{"formula": "Cr3Ge", "sg": "Pm-3m", "case": "-0.75% biaxial strain in the (111) plane", "xc": "DFT (PBE)", "volume [Å³/atom]": 12}
{"formula": "L12 ZnPt3", "sg": "Pm-3m", "xc": "DFT (PBE)", "volume [Å³/atom]": 15, "measured": "volume = 14.75 Å³/atom (diffraction)"}
{"formula": "MnCaO3", "sg": "P6_3/mmc", "xc": "r2SCAN meta-GGA", "remark": "not the ground state", "volume [Å³/atom]": 11}
{"formula": "Au5Na", "sg": "P6/mmm", "xc": "PET-OMAD-S (machine-learned potential)", "volume [Å³/atom]": 20}